DFT results

## tetragonal MgRbSb (P4/nmm, no. 129)
r2SCAN+rVV10 results
pressure coefficient of the mean refractive index: -1.93 10⁻³ per GPa
highest photoelastic stress coefficient: 25.9 per TPa
maximum M_2 (longitudinal acoustic mode): 15.92 10⁻¹⁵ s³/kg
maximum n⁷p²/(ρv) for Brillouin scattering: 69.7 10⁻⁹ m² s/kg

## La2NiIrSi6 (P4mm)
r2SCAN with spin-orbit coupling results
r2SCAN average energy separation of spin-split bands at the Fermi level: 54 meV

## trigonal AgPtLi4 (P-3m1, no. 164)
r²SCAN results
r2SCAN plasma frequency: 5.68 eV
electrical resistivity of a square nanowire 8 nm wide at 300 K (r2SCAN): 14.5 uOhm cm
r2SCAN electron-phonon resistivity at 77 K in the Ziman approximation: 1.74 uOhm cm
temperature coefficient of resistivity (TCR) due to electron-phonon scattering at 300 K, calculated with r2SCAN: 0.376 % per K
r2SCAN Drude scattering time τ at 300 K: 13.9 fs
electrical resistivity anisotropy ratio (max/min): 1.76

## rhombohedral SnCdO3 (R3c, no. 161)
r²SCAN results
dω/dP of the highest-frequency Γ-point mode: 7.07 cm⁻¹ per GPa
mode Grüneisen parameter of the highest-frequency zone-center phonon: 1.69
pressure shift rate dν/dP of the highest-wavenumber Raman band: 7.34 cm⁻¹ per GPa
smallest zone-centre mode Grüneisen parameter γ_i (ω > 50 cm⁻¹): -0.58
B (hydrostatic compression): 170 GPa
maximum phonon frequency ω_max at the Gamma point (no NAC): 712 1/cm

## tetragonal TiCrO5 (P4/n, no. 85)
r²SCAN results
magnetic moment per atom: 0.00 μ_B/atom

## tetragonal Ir2BaBP (I4mm, no. 107)
GGA-PBEsol results
Allen–Dynes logarithmic average frequency: 18.7 meV
twice the first moment of the Eliashberg function α²F(ω): 198 meV²

## LiTiPd2 (Fm-3m)
GGA-PBEsol results
density: 7.90 g/cm3
DOS at E_F: 0.87 per eV per atom

## tetragonal ZnNb4Zr3 (P4/mmm, no. 123)
linear response in PBEsol results
electron-phonon interaction constant λ: 0.93

## RbAu3Se2 (P-3m1)
r2SCAN, of the electrons alone results
refractive index: 2.428

## triclinic Na3ThP3O11 (P-1, no. 2)
r²SCAN results
enthalpy of formation: -2.77 eV atom⁻¹

## tetragonal PdCaSi3 (I4mm, no. 107)
r²SCAN results
mean atomic volume: 17.6 Å^3/atom

## orthorhombic CeBaO3 (Pnma, no. 62)
r²SCAN results
magnetic moment per atom: 0.00 μ_B/atom

## L12 Pt3Sc (Pm-3m, no. 221)
phonons alone in r2SCAN, at 300 K results
mean free path of conduction electrons at 300 K with the r2SCAN meta-GGA: 8.8 nm

## orthorhombic YBaLiO3 (Cmcm, no. 63)
r2SCAN+rVV10 results
mean atomic volume: 14.5 Å^3/atom

## β-BiKS2
r²SCAN results
static k value: 47.3

## monoclinic TlSe3Cl (P2/c, no. 13)
r2SCAN+rVV10 results
mean atomic volume: 28.8 Å^3/atom

## orthorhombic OsSc3C4 (Immm, no. 71)
r²SCAN results
mean atomic volume: 11.5 Å^3/atom
experimental value: volume 11.51 Å³/atom (293 K, diffraction)

## hexagonal CdNaP (P63/mmc, no. 194)
HSE results
calculated direct gap E_g^dir: 1.10 eV

## monoclinic BiBa2SbO6 (C2/m, no. 12)
HSE results
calculated band gap E_g: 2.81 eV

## monoclinic RbSbO2 (C2/c, no. 15)
r²SCAN results
density: 4.68 g/cm3

## tetragonal Bi5Hg2Li5 (P4mm, no. 99)
GGA-PBE results
enthalpy of formation: -0.31 eV atom⁻¹

## hexagonal CsAs4O6Cl (P6/mmm, no. 191)
HSE results
calculated direct gap E_g^dir: 4.86 eV

## tetragonal SnGaLiSe4 (I-4, no. 82)
r²SCAN results
optical dielectric constant calculated with r2SCAN: 6.26

## orthorhombic RhYB4 (Cmmm, no. 65)
r²SCAN results
enthalpy of formation: -0.67 eV atom⁻¹

## monoclinic PClF2 (P21/m, no. 11)
r²SCAN results
enthalpy of formation: -1.91 eV atom⁻¹

## cubic ZnAuPdLi (F-43m, no. 216)
r²SCAN results
mean atomic volume: 14.2 Å^3/atom

## LuY2BeB5 (Amm2), compare: mixture
PBE against the same mixture results
energy above the competing phase assemblage with the Perdew-Burke-Ernzerhof functional: 63 meV/atom

## tetragonal HgCs2F4 (I4/mmm, no. 139)
r2SCAN+rVV10 results
pressure coefficient of the mean refractive index: 11.20 10⁻³ per GPa
highest photoelastic stress coefficient: 9.27 per TPa
maximum M_2 (longitudinal acoustic mode): 8.80 10⁻¹⁵ s³/kg
maximum n⁷p²/(ρv) for Brillouin scattering: 106.1 10⁻⁹ m² s/kg

## tetragonal PbNa2SeBr2 (I4/mmm, no. 139)
r2SCAN, averaged at 300 K results
avg. m_h*: 0.18 m₀

## rhombohedral ordered Cs0.6Rb0.2K0.2I (R3m, no. 160)
r2SCAN+rVV10 results
enthalpy of formation: -1.74 eV atom⁻¹

## trigonal Mg2H2Se (P-3m1, no. 164)
a calculation of effective masses (r2SCAN on HSE06's structure, without spin-orbit coupling) results
average hole effective mass (r2SCAN): 0.52 m₀
DOS effective mass of electrons m_de: 1.26 m₀
electron effective mass in the lightest direction: 0.29 m₀
electron effective mass in the heaviest direction: 0.52 m₀
CB to CB+1 separation ΔE at the CBM k-point: 2.02 eV
m*_DOS,h: 0.51 m₀

## rhombohedral CrLuF6 (R-3, no. 148)
r2SCAN+U results
enthalpy of formation: -3.51 eV atom⁻¹